Calculated properties

BaAu2O2 (I4_1/amd) | r2SCAN+rVV10 | theoretical largest energy gap near the Fermi level 1.830 eV | theoretical E_gap (HOMO-LUMO) 1.830 eV
CsFeMo2O8 (P-3) | optPBE-vdW (remark: not the ground state) | theoretical largest energy gap near the Fermi level 0.864 eV | theoretical E_gap (HOMO-LUMO) 0.864 eV
ScInW2O8 (P-3m1), molybdenum incorporated on the tungsten sublattice (MoW), 8.33% Mo doping | HSE06 | theoretical largest energy gap near the Fermi level 4.697 eV | theoretical E_gap (HOMO-LUMO) 4.697 eV
Y3Sc4InN8 (P-4m2), neutral N vacancy (site 4 of 4), 32-atom cell | HSE06 | theoretical largest energy gap near the Fermi level 0.709 eV | theoretical E_gap (HOMO-LUMO) 0.000 eV
MgCd6HgTe8 (Pm) | HSE12s | theoretical largest energy gap near the Fermi level 1.407 eV | theoretical E_gap (HOMO-LUMO) 1.407 eV
Te2As2Se, two-dimensional crystal | HISS | theoretical largest energy gap near the Fermi level 1.426 eV | theoretical E_gap (HOMO-LUMO) 1.426 eV
δ-TaNO | PBEsol | theoretical largest energy gap near the Fermi level 1.494 eV | theoretical E_gap (HOMO-LUMO) 1.494 eV; vs experiment: TaNO (phase not stated): band gap 2.4 eV (approximate)
kyanite (Al2SiO5), mercury incorporated on the aluminum sublattice (HgAl) (site 2 of 4), 1 of 8 replaced | GW (G0W0@HSE06) | theoretical largest energy gap near the Fermi level 3.571 eV | theoretical E_gap (HOMO-LUMO) 2.615 eV; vs experiment: undoped Al2SiO5 (kyanite, P-1): band gap 9.4 eV (300 K, normal-incidence specular reflectance)
LaCu3S3 (R-3), Bi substituting for S, 1 in 12 | N12 | theoretical largest energy gap near the Fermi level 0.823 eV | theoretical E_gap (HOMO-LUMO) 0.000 eV
tristrontium silicate (Sr3SiO5) (P4/ncc) | M08-SO | theoretical largest energy gap near the Fermi level 7.635 eV | theoretical E_gap (HOMO-LUMO) 7.635 eV
cooperite (platinum(II) sulfide), cadmium incorporated on the platinum sublattice (CdPt), 1 of 16 replaced | DD-r2SCANH | theoretical largest energy gap near the Fermi level 1.141 eV | theoretical E_gap (HOMO-LUMO) 1.141 eV; vs experiment: undoped PtS (P42/mmc): optical gap 0.8 eV (300 K, direct)
In3Ga4PAs6 (P1), neutral antisite gallium on the arsenic sublattice (GaAs) (site 2 of 6), simulation box of 28 atoms | HSE06 | theoretical largest energy gap near the Fermi level 0.448 eV | theoretical E_gap (HOMO-LUMO) 0.000 eV
ordered CdS0.6Se0.4 (C2) | GW (G0W0@r2SCAN) | theoretical largest energy gap near the Fermi level 1.525 eV | theoretical E_gap (HOMO-LUMO) 1.525 eV
Cs2InCl5 (I4mm), neutral chlorine vacancy defect (VCl) (5-fold site), simulation box of 32 atoms | HSE06 | theoretical largest energy gap near the Fermi level 2.511 eV | theoretical E_gap (HOMO-LUMO) 1.565 eV | net spin magnetization integrated over the cell 1 Bohr magnetons | largest on-site spin moment 0.342 Bohr magnetons
Cd2Sn3ZnO6 (Cm) | HSE06+D3(BJ) | theoretical largest energy gap near the Fermi level 0.745 eV | theoretical E_gap (HOMO-LUMO) 0.457 eV
Sr2FeAsO6 (I4/m), cobalt incorporated on the iron sublattice (CoFe), 1 of 4 replaced | HSE06 (remark: not the ground state; doubtful: the run may have ended in a false, metastable or unconverged electronic or spin state) | theoretical largest energy gap near the Fermi level 1.998 eV | theoretical E_gap (HOMO-LUMO) 1.998 eV | net spin magnetization integrated over the cell 15 Bohr magnetons
strontium orthovanadate (Sr3V2O8) (R-3m), indium incorporated on the strontium sublattice (In_Sr) (10-fold site), 16.7% In doping | TASK (remark: doubtful) | theoretical largest energy gap near the Fermi level 1.450 eV; vs experiment: undoped Sr3V2O8 (rhombohedral, R-3m): optical gap 3.85 eV (fundamental absorption boundary, optical absorption)
V4HfTiO10 (Amm2) | r2SCAN+D3(BJ)-ATM | theoretical largest energy gap near the Fermi level 0.292 eV | theoretical E_gap (HOMO-LUMO) 0.292 eV
Sc2Al3N5 (Imm2), neutral Sc vacancy, 50-atom cell | HSE06 | theoretical largest energy gap near the Fermi level 1.384 eV | theoretical E_gap (HOMO-LUMO) 1.376 eV | net spin magnetization integrated over the cell 3 Bohr magnetons | largest on-site spin moment 0.559 Bohr magnetons
Ga2S2Te (I4_1md), sodium incorporated on the gallium sublattice (NaGa), 1 of 16 replaced | r²SCAN | theoretical largest energy gap near the Fermi level 1.149 eV | theoretical E_gap (HOMO-LUMO) 1.149 eV
calcium orthovanadate (Ca3V2O8) (C2/m), tungsten incorporated on the vanadium sublattice (W_V), 1 of 8 replaced | r²SCAN | theoretical largest energy gap near the Fermi level 3.577 eV | theoretical E_gap (HOMO-LUMO) 0.227 eV; vs experiment: undoped Ca3V2O8 (R3c): band gap 3.55 eV (powder, UV-vis diffuse reflectance)
KNaAu2Se2 (Amm2), neutral sodium self-interstitial (Na_i), simulation box of 24 atoms | HSE06 | theoretical largest energy gap near the Fermi level 1.424 eV | theoretical E_gap (HOMO-LUMO) 0.000 eV
Cd5ZnS4Te2 (P3m1), neutral sulfur vacancy defect (VS) (site 2 of 4), simulation box of 36 atoms | HSEsol | theoretical largest energy gap near the Fermi level 0.669 eV | theoretical E_gap (HOMO-LUMO) 0.669 eV
RbBaRhF6 (F-43m), chlorine incorporated on the fluorine sublattice (ClF), 4.17% Cl doping | HSE06 | theoretical largest energy gap near the Fermi level 4.317 eV | theoretical E_gap (HOMO-LUMO) 4.317 eV